formula	space group	system	method	remark	result	experiment
rock salt NSc(001) surface	-	9.0 Å film	DFT-PBE	-	electron affinity 3.44 eV	-
ordered In₀.₁₂₅Ga₀.₈₇₅Se	Pm, no. 6	-	PBE+D3(BJ)	-	energy of formation -0.55 eV per atom	-
Si2GeSn	P3m1	neutral Sn vacancy, 36-atom cell, from the pure elements	DFT-PBEsol	-	defect formation energy 2.31 eV	-
GaSb	P3m1	neutral Ga vacancy, 36-atom cell	SCAN	doubtful	net spin moment of the cell 0.250 μB; largest spin moment on one atom 0.028 μB	-
AlN	F-43m	(110) surface, 9.3 Å film	DFT-PBE	-	calculated band gap 2.62 eV	bulk AlN (zinc blende, F-43m): band gap = 5.34 eV (indirect)
platinum zinc oxide PtZnO₂	P4/nmm, no. 129	2D form, 3 layers	DFT (LDA)	-	calculated smallest direct gap 0.810 eV	-
lithium barium phosphide LiBaP	P31m, no. 157	substitutional Se on the P site (next to 3 Ba and 6 Li), 1 in 9	WC	doubtful: it includes the strain energy of another functional's geometry	substitution energy -0.53 eV	-
gallium aluminum oxide GaAlO₃	R32, no. 155	substitutional Zn on the Al site, 12.5% Zn	B3LYP	-	calculated widest gap near the Fermi level 4.993 eV; calculated gap between filled and empty levels 0.000 eV; net spin moment of the cell 1 μB; largest spin moment on one atom 0.113 μB	GaAlO3 (alloy, R-3c): band gap = 6.45 eV (film, XPS energy-loss onset)